Sc4O3S3 [P2/m] was studied in r2SCAN, where its CBM effective mass equals 0.24 mₑ.
Ta₂NbSi₆ [#21] (biaxially strained by -1.5% in the (001) plane) was studied in PBEsol, where its cell volume per atom equals 14.0 Å³/atom.
CaCl2-type CaBr₂ [#58] was studied in HSE06, where its calculated bandgap energy equals 5.82 eV.
Within PET-OMat-S (machine-learned potential), AlVC₂ [#156] is found to have a lowest Γ-point phonon frequency excluding acoustic modes (imaginary reported as negative) of 128.7 1/cm.
In the lab, unstrained PbSe (clausthalite, Fm-3m) shows a density of 8.1 g/cm³ (288 K). Within r2SCAN, B1 PbSe (biaxially strained by -1% in the (001) plane) is found to have a D_calc of 8.239 g/cm³, an average distance from each atom to its closest neighbor of 3.054 Å, a minimum first-shell coordination distance d_min of Pb of 3.054 Å, a maximum first-shell Pb–neighbour separation r_max of 3.091 Å and an out-of-plane strain normal to (001) of 0.205 %.
Within PBE, an atomically thin sheet of Hf₃S₄Se₂ (uniaxial strain of +1% in the sheet plane, transverse to the shortest primitive vector) is found to have a calculated bandgap energy of 0.94 eV.
Within MEAM (force field), L12 TiPt3 [Pm-3m] (-1.2% biaxial strain in the (001) plane) is found to have a lowest Γ-point phonon frequency excluding acoustic modes (imaginary reported as negative) of 124.5 1/cm.
Within r2SCAN, Zn2STe [P63mc] is found to have a calculated minimum direct energy gap of 0.802 eV.
1T-TaSe₂ (biaxially strained by -2% in the (0001) plane) was studied in r2SCAN+rVV10, where its electronic DOS in a window of about ±0.2 eV centered on the Fermi energy equals 0.462 states/eV per atom, its avg. Fermi velocity vF equals 5.784 10⁵ m/s, its strain energy equals 9.895 meV per atom and its mean biaxial stress (tension positive) equals -3.618 GPa.
Measurements on TaS2 (hexagonal) find a formation enthalpy of -354 kJ/mol (298 K). Within PET-OMAD-S (machine-learned potential), TaS₂ [#205] (remark: doubtful: it includes the strain energy of another functional's geometry) is found to have a formation energy per atom of -0.68 eV atom⁻¹.
Experimentally, Cd0.5Zn0.5S0.5Se0.5 (wurtzite, P63mc) has a band gap of 2.45 eV (film, 300 K, optical transmission). CdZnSSe [#156] was studied in PBE0@PBE, where its calculated bandgap energy equals 2.29 eV.
Experimentally, unstrained Re (P63/mmc) has a volume of 14.71 Å³/atom (diffraction). Within EAM (force field), hexagonal close-packed Re (biaxially strained by +2% in the (112̄0) plane) is found to have a cell volume per atom of 15.1 Å³/atom.
Within r2SCAN+D3(BJ), InSe [#160] is found to have a cell volume per atom of 29.6 Å³/atom.
Within PBE+D3(BJ), SnMoS₄ [#11] is found to have a minimum first-shell coordination distance d_min of Mo of 2.398 Å and a maximum first-shell Mo–neighbour separation r_max of 2.928 Å.
Within r2SCAN+D4, Zn6Sb3As [R-3m] is found to have an electronic DOS in a window of about ±0.2 eV centered on the Fermi energy of 0.267 states/eV per atom.
Within PBE, HfZrTi₂Si₈ [#8] (at 8 GPa) is found to have an electronic DOS in a window of about ±0.4 eV centered on the Fermi energy of 0.260 states/eV per atom.
Within vdW-DF-cx, Pd₂GeSi [#31] ((100) biaxial strain, ε∥ = +2%, ε⊥ = 0) is found to have an electronic DOS in a window of about ±0.2 eV centered on the Fermi energy of 0.266 states/eV per atom.
Ba2TiSnO6 [Amm2] (+1.6% uniaxial strain along [001]) was studied in PBEsol, where its cell length a equals 8.021 Å, its length of lattice vector b equals 5.786 Å, its c lattice constant equals 5.908 Å, its D_calc equals 6.507 g/cm³, its average distance from each atom to its closest neighbor equals 2.125 Å and its minimum first-shell coordination distance d_min of O equals 1.845 Å.
Li₃Al₂As₂ [#12] was studied in PBE, where its formation energy per atom equals -0.27 eV atom⁻¹.
Within r2SCAN, Na2CO3 [C2/m] (+3.6% biaxial strain in the (100) plane) is found to have a CBM effective mass of 0.61 mₑ.
Experiment gives SiC (P3m1) a volume of 10.34 Å³/atom (diffraction). Within GFN1-xTB (tight binding), 21R-SiC [R3m] is found to have a cell volume per atom of 11.3 Å³/atom.
LiLaPbP₂ [#47] was studied in PBE, where its maximum first-shell La–neighbour separation r_max equals 3.133 Å.
As measured, unstrained LaAlO3 (Pm-3m) has a volume of 11.08 Å³/atom (diffraction). cubic LaAlO₃ [#221] (under uniaxial strain of -1% in the [001] direction) was studied in PBEsol+D4, where its cell volume per atom equals 10.6 Å³/atom.
Within PBE+D3(BJ), In4Te2SeS [P3m1] (+4.5% shear strain between [0001] and [1-100]) is found to have a strain energy of 1.792 meV per atom and a shear stress of 0.336 GPa.
Within PBE+D3, zinc-blende SnSi (biaxially strained by -3% in the (111) plane) is found to have a strain energy of 22.29 meV per atom and a mean biaxial stress (tension positive) of -4.477 GPa.
Within r2SCAN, SrCaNb₂O₆ [#44] is found to have a formation energy per atom of -3.11 eV atom⁻¹.
Within rSCAN, Pd₂Ni₂GeSi₃ [#6] is found to have an electronic DOS in a window of about ±0.2 eV centered on the Fermi energy of 0.283 states/eV per atom.
LiPF6 [R-3] (+2% biaxial strain in the (0001) plane) was studied in PET-OMAD-S (machine-learned potential), where its cell volume per atom equals 11.7 Å³/atom.
Within PBEsol, Hf4ZrC5 [R-3m] (-2% biaxial strain in the (0001) plane) is found to have an electronic DOS in a window of about ±0.2 eV centered on the Fermi energy of 0.145 states/eV per atom.
WMoS₂Se₂ [#187] ((0001) biaxial strain, ε∥ = -4.5%, ε⊥ = 0) was studied in MACE-MPA-0+D3(BJ) (machine-learned potential), where its strain energy equals 72.14 meV per atom and its mean biaxial stress (tension positive) equals -15.19 GPa.
Within PBEsol, In₂Ga₂AlAs₅ [#160] (biaxially strained by +2% in the (0001) plane) is found to have an out-of-plane strain normal to (0001) of -1.052 %.
Experimentally, unstrained Fe0.5Ni0.5 (alloy, Fm-3m) has an ordered moment of 2.6 μB (for Fe, neutron diffraction and magnetometry). Within MS2, NiFe [R-3m] (+1% uniaxial strain along [0001]) is found to have an electronic DOS in a window of about ±0.2 eV centered on the Fermi energy of 0.840 states/eV per atom, an avg. Fermi velocity vF of 3.816 10⁵ m/s, a spin polarization ratio near the Fermi energy of -63.92 % and a maximum atom-resolved spin moment of 2.641 Bohr magnetons.